Computed values

1. BiTaS4 [P2/m]: PBE+D3(BJ) density 6.352 g cm⁻³, mean NN distance 2.506 angstrom, a 5.585 angstrom, lattice parameter b 3.618 angstrom, unit-cell edge length c 6.709 angstrom, angle between the a and c axes of the conventional cell 92.44 deg
2. VGeSi [F222, No. 22]: GGA-PBEsol density 6.288 g cm⁻³, mean NN distance 2.503 angstrom, a 4.632 angstrom, lattice parameter b 8.151 angstrom, unit-cell edge length c 8.486 angstrom, avg. NN distance at the V site (10 neighbors) 2.625 angstrom
3. Sn5S2Se3 [C2/m]: GGA-PBEsol density 5.917 g cm⁻³, mean NN distance 2.899 angstrom, a 13.73 angstrom, lattice parameter b 4.147 angstrom, unit-cell edge length c 10.12 angstrom, angle between the a and c axes of the conventional cell 119.4 deg
4. ordered Zr₀.₇₅Ti₀.₂₅O₂ [I-42m, No. 121]: GGA-PBEsol density 5.694 g cm⁻³, mean NN distance 1.980 angstrom, a 5.025 angstrom, Zr-site bond distance averaged over the first neighbor shell 2.122 angstrom
5. ordered Zn₀.₇₅Hg₀.₂₅S₀.₅Se₀.₅ [Cm, No. 8]: r²SCAN density 5.671 g cm⁻³, mean NN distance 2.414 angstrom, a 14.86 angstrom, lattice parameter b 3.970 angstrom, unit-cell edge length c 6.932 angstrom, angle between the a and c axes of the conventional cell 117.6 deg
6. zirconium monosilicide [Cmmm, No. 65]: DFT-LDA density 5.755 g cm⁻³, mean NN distance 2.723 angstrom, a 3.865 angstrom, lattice parameter b 4.644 angstrom, unit-cell edge length c 3.836 angstrom, avg. NN distance at the Zr site (12 neighbors) 2.919 angstrom; vs lab value: ZrSi (B27, Pnma): density 5.69 g/cm³ (calculated from X-ray cell)
7. ScBa₂BiO₆ (scandium barium bismuth oxide) [P4/mmm, No. 123], P4/mmm-type order, 67% pairs of dissimilar atoms: r²SCAN density 6.967 g cm⁻³, mean NN distance 2.263 angstrom, a 5.931 angstrom, unit-cell edge length c 4.232 angstrom
8. Ru2Cu3Al3 [P-6m2]: GGA-PBE density 6.731 g cm⁻³, mean NN distance 2.461 angstrom, a 4.181 angstrom, unit-cell edge length c 7.721 angstrom, avg. NN distance at the Ru site (11 neighbors) 2.620 angstrom
9. InHfN₂F [P-6m2, No. 187]: GGA-PBE density 7.886 g cm⁻³, mean NN distance 2.138 angstrom, a 3.558 angstrom, unit-cell edge length c 6.535 angstrom, avg. NN distance at the In site (5 neighbors) 2.077 angstrom
10. SrAl2NbO6 [I-42m]: r²SCAN density 5.494 g cm⁻³, mean NN distance 1.978 angstrom, a 5.139 angstrom, unit-cell edge length c 7.566 angstrom, avg. NN distance at the Nb site (4 neighbors) 2.089 angstrom
11. Li2IrOsO6 [R-3]: GGA-PBE density 8.130 g cm⁻³, mean NN distance 1.922 angstrom, a 5.126 angstrom, unit-cell edge length c 13.26 angstrom, avg. NN distance at the Os site (6 neighbors) 1.936 angstrom
12. rock-salt LaN [Fm-3m]: GGA-PBE density 6.796 g cm⁻³, mean NN distance 2.653 angstrom, a 5.307 angstrom, avg. NN distance at the La site (6 neighbors) 2.653 angstrom; vs lab value: density 6.9 g/cm³ (cubic, theoretical), a = 5.293 Å (rocksalt (NaCl))
13. cubic calcium fluoride: GGA-PBEsol density 3.248 g cm⁻³, mean NN distance 2.349 angstrom, a 5.425 angstrom, avg. NN distance at the Ca site (8 neighbors) 2.349 angstrom; vs lab value: density 3.19 g/cm³ (single crystal), a = 5.45 Å
14. ordered Mg₀.₇₅Zn₀.₂₅O [Pm-3m, No. 221]: DFT-LDA density 4.606 g cm⁻³, mean NN distance 2.089 angstrom, a 4.178 angstrom, shortest distance between zinc and a neighbouring atom 2.089 angstrom
15. Na₂Ga intermetallic [I4/mcm, No. 140]: GGA-PBE density 2.301 g cm⁻³, mean NN distance 3.053 angstrom, a 7.903 angstrom, unit-cell edge length c 5.348 angstrom, avg. NN distance at the Ga site (10 neighbors) 3.129 angstrom
16. rocksalt lanthanum arsenide [Fm-3m, No. 225], +4.5% isotropic strain within the (001) plane: GGA-PBE density 5.544 g cm⁻³, mean NN distance 3.056 angstrom, distance from arsenic to the closest atom in its first coordination shell 3.056 angstrom, longest center-to-vertex distance in the As coordination polyhedron 3.237 angstrom, (001) out-of-plane strain -1.332 %
17. GeBi₂Se₂Te₂ [Pmm2, No. 25]: GGA-PBE density 6.529 g cm⁻³, mean NN distance 2.805 angstrom, a 5.980 angstrom, lattice parameter b 6.133 angstrom, unit-cell edge length c 12.53 angstrom, Bi-site bond distance averaged over the first neighbor shell 3.022 angstrom
18. ordered CGe₀.₅Si₀.₅ [C2/m, No. 12]: r²SCAN density 4.308 g cm⁻³, mean NN distance 1.773 angstrom, a 5.060 angstrom, lattice parameter b 6.282 angstrom, unit-cell edge length c 6.178 angstrom, angle between the a and c axes of the conventional cell 101.6 deg
19. HfZr₂Se₆ (hafnium zirconium selenide) [Immm, No. 71]: DFT-LDA density 6.998 g cm⁻³, mean NN distance 2.732 angstrom, a 4.095 angstrom, lattice parameter b 6.588 angstrom, unit-cell edge length c 14.68 angstrom, avg. NN distance at the Se site (4 neighbors) 2.797 angstrom
20. fluorite TiO2 [Fm-3m]: GGA-PBE density 4.699 g cm⁻³, mean NN distance 2.093 angstrom, a 4.833 angstrom, shortest distance between titanium and a neighbouring atom 2.093 angstrom; vs lab value: TiO2 (rutile, P42/mnm): density 4.2 g/cm³ (specific gravity)
21. RbAu2Br3 [Cmcm]: GGA-PBE density 5.799 g cm⁻³, mean NN distance 2.821 angstrom, a 10.58 angstrom, lattice parameter b 13.83 angstrom, unit-cell edge length c 5.631 angstrom, avg. NN distance at the Rb site (8 neighbors) 3.643 angstrom
22. InBP₂ [P3m1, No. 156]: GGA-PBEsol density 4.396 g cm⁻³, mean NN distance 2.123 angstrom, a 3.601 angstrom, unit-cell edge length c 6.309 angstrom, avg. NN distance at the In site (4 neighbors) 2.451 angstrom
23. zincblende boron phosphide, -1.2% isotropic strain within the (110) plane: GGA-PBEsol density 3.066 g cm⁻³, mean NN distance 1.938 angstrom, distance from boron to the closest atom in its first coordination shell 1.938 angstrom, longest center-to-vertex distance in the B coordination polyhedron 1.950 angstrom, (110) out-of-plane strain 0.342 %; vs lab value: unstrained BP (cubic, F-43m): density 2.9 g/cm³ (298 K)
24. Sr₂ScNbO₆ (strontium scandium niobium oxide) [C2/c, No. 15]: GGA-PBEsol density 5.266 g cm⁻³, mean NN distance 2.113 angstrom, a 7.972 angstrom, lattice parameter b 8.094 angstrom, unit-cell edge length c 7.996 angstrom, angle between the a and c axes of the conventional cell 90.02 deg